First-principles data

* ZrSi2(010) (Cmcm)/Po(100) (Pm-3m): r2SCAN+rVV10 (remark: the work of separation and contact potential missed their lab checks) Φ(film) − Φ(substrate) -0.50 eV
* Au3PtSn6 (P2_1/c): DFT-r2SCAN platinum electric field gradient (V_zz) 10.7 ×10²¹ V/m², Pt quadrupolar asymmetry parameter η_Q 0.26
* LuNbO4/4H-SiC stack: r2SCAN with hybrid band edges (remark: a learned potential made the glass; this method failed a lab check: barrier for electrons) barrier height for electrons going from the semiconductor to the insulator -0.071 eV
* NiPd5 (P-62m): r2SCAN + SOC magnetocrystalline anisotropy energy per unit volume -0.99 MJ/m³, magnetocrystalline anisotropy energy -0.54 meV per magnetic atom
* orthorhombic GeS2: r2SCAN+rVV10 rms vibrational amplitude of germanium along a single axis at T = 0 K 0.044 Å, rms vibrational amplitude of sulfur along a single axis at T = 0 K 0.061 Å
* Au4MnSc (P4/mmm): r2SCAN + SOC orbital moment per Mn atom (M ∥ c) 0.007 μ_B, Mn orbital moment for magnetization along the a axis -0.001 μ_B
* ordered Mg0.8Cd0.2S (P3m1), valence-band holes: HSE06 + SOC peak thermoelectric power factor per relaxation time at 300 K 3.3 ×10¹⁰ W/(m K² s), peak thermoelectric power factor per relaxation time at 600 K 8.1 ×10¹⁰ W/(m K² s), peak thermoelectric power factor per relaxation time at 900 K 14 ×10¹⁰ W/(m K² s)
* PtRh4Ru4 (I4/mmm): DFT-r2SCAN platinum electric field gradient (V_zz) -1.53 ×10²¹ V/m², Pt quadrupolar asymmetry parameter η_Q 0.00
* AgO6Sb2 (C2/m): r2SCAN shifted to the HSE06 gap α at 589 nm (direct transitions only) 19 per μm
* Sc3Au2Ga3 (Cmcm), 197Au Mössbauer spectrum: DFT-r2SCAN ΔE_Q(Au) 2.17 mm/s, gold electric field gradient (V_zz) 20.4 ×10²¹ V/m², Au quadrupolar asymmetry parameter η_Q 0.06
* Hf2Ni (I4/mcm): DFT-r2SCAN spectral width of the hyperbolic regime 0.00 eV
* RbTlCuBr4 (P-1): r2SCAN+rVV10 shifted to the HSE06 gap α at 589 nm (direct transitions only) 18 per μm
* SrCaIrGa (R3m), 193Ir Mössbauer spectrum: r2SCAN+rVV10 ΔE_Q(Ir) 2.22 mm/s, iridium electric field gradient (V_zz) 14.4 ×10²¹ V/m², Ir quadrupolar asymmetry parameter η_Q 0.00
* Mg2Ag8Au (C2/m), 197Au Mössbauer spectrum: DFT-r2SCAN ΔE_Q(Au) 0.38 mm/s, gold electric field gradient (V_zz) 3.53 ×10²¹ V/m², Au quadrupolar asymmetry parameter η_Q 0.10
* BaIn2Pt2 (I4/mmm): DFT-r2SCAN platinum electric field gradient (V_zz) -16.0 ×10²¹ V/m², Pt quadrupolar asymmetry parameter η_Q 0.00
* Ag2AuGeTe4 (I-42m): r2SCAN+rVV10 gold electric field gradient (V_zz) 4.79 ×10²¹ V/m², Au quadrupolar asymmetry parameter η_Q 0.00, absolute value of the nuclear quadrupole coupling constant of gold 63.4 MHz, highest Au NQR frequency 31.7 MHz
* CuLaOTe (P4/nmm): HSE06 + SOC σ/τ (undoped, 900 K) 2.1e-05 ×10¹⁸ per Ω m s
* Ag(111)/berlinite-structured AlPO4(10−12) interface: r2SCAN+rVV10 with HSE06 band edges electron barrier height 2.86 eV
* Sc4FeRh3 (I4/mmm): DFT-r2SCAN mean atoms-in-molecules (AIM) basin volume for Sc 10.4 Å^3, mean atoms-in-molecules (AIM) basin volume for Fe 19.1 Å^3, mean atoms-in-molecules (AIM) basin volume for Rh 24.0 Å^3
* SrAu2F8 (I422): DFT-r2SCAN rms vibrational amplitude of strontium along a single axis at T = 298 K 0.117 Å, rms vibrational amplitude of gold along a single axis at T = 298 K 0.116 Å, rms vibrational amplitude of fluorine along a single axis at T = 298 K 0.155 Å
* AgCd2GaS4(100) (Pmn2_1)/BiPO4(10-10) (P3_121): r2SCAN+rVV10 work of separation (WoS) 0.90 J m⁻², interface dipole Δ -0.04 eV
* Sc2O2S(0001) (P6_3/mmc) on top of PbSe(100) (Fm-3m): r2SCAN+rVV10 with HSE06 band edges (remark: this method missed its lab check) barrier height for electrons going from the substrate to the film 1.75 eV
* GePtSiSr (Cmcm): DFT-r2SCAN Ge quadrupolar asymmetry parameter η_Q 0.36
* AuBaGe (P2_13), 197Au nuclear gamma resonance (NGR) spectrum: DFT-r2SCAN ΔE_Q(Au) 4.07 mm/s, gold electric field gradient (V_zz) 38.3 ×10²¹ V/m², Au quadrupolar asymmetry parameter η_Q 0.00
* BiCl6KNa (P312): r2SCAN+rVV10 shifted to the HSE06 gap n_∞ 1.97, ε_∞ 3.88, RI at 589 nm 1.94, birefringence in the long-wavelength limit 0.065, birefringence at 589 nm 0.365, threshold energy for direct absorption of 1 per micrometer 0.94 eV
* I41md NbAs(001) on F-43m InP(110): r2SCAN+rVV10 interface dipole Δ -0.30 eV
* InMg2Pt (P4/mmm): DFT-r2SCAN platinum electric field gradient (V_zz) 9.11 ×10²¹ V/m², Pt quadrupolar asymmetry parameter η_Q 0.00
* Li2O6TiV2 (P-1): DFT-r2SCAN minimum magnon velocity v_min 2.6 km s⁻¹
* FeSi-type OsSi (P2_13), 189Os nuclear gamma resonance (NGR) spectrum: DFT-r2SCAN Os quadrupole coupling constant 17.51 mm/s, osmium electric field gradient (V_zz) 24.6 ×10²¹ V/m², Os quadrupolar asymmetry parameter η_Q 0.00
* alpha-Li2IrO3 (C2/m): optB88-vdW site-resolved spin magnetic moment of Ir 0.00 μ_B; vs measured: ordered moment 0.4 μB (for Ir, 5.9 K, neutron powder diffraction)
* AlBa2Cu2 (R-3m): r2SCAN+rVV10 absolute value of the nuclear quadrupole coupling constant of copper 35.6 MHz, highest Cu NQR frequency 17.8 MHz, aluminum electric field gradient (V_zz) 3.13 ×10²¹ V/m², Al quadrupolar asymmetry parameter η_Q 0.00, absolute value of the nuclear quadrupole coupling constant of aluminum 11.1 MHz, highest Al NQR frequency 3.33 MHz
* CGe3V5 (P6_3/mcm): r2SCAN + SOC magnetocrystalline anisotropy energy per unit volume 0.031 MJ/m³, magnetocrystalline anisotropy energy 0.011 meV per magnetic atom